Computed values

Calculations on a 2D sheet of ordered In0.5Ga0.5S0.5Te0.5 with HISS (remark: doubtful) yield an ionization energy of 6.73 eV.
With r2SCAN+rVV10, we obtain for Zn at the Ta position (ZnTa) (6-fold site) in Ta3B2 (P4/mbm) (1 in 18) a near-Fermi-level density of states (DOS, window half-width ≈ 0.4 eV) of 0.306 states/eV per atom.
Calculations on D03 Fe3Ga with PBEsol yield an a-axis lattice constant of 5.666 Å. Measurements on it find a = 5.812 Å.
Calculations on the (0001) surface of MgNi3 (P63/mmc) (8.2 Å film) with r2SCAN yield an electron work function of 4.34 eV.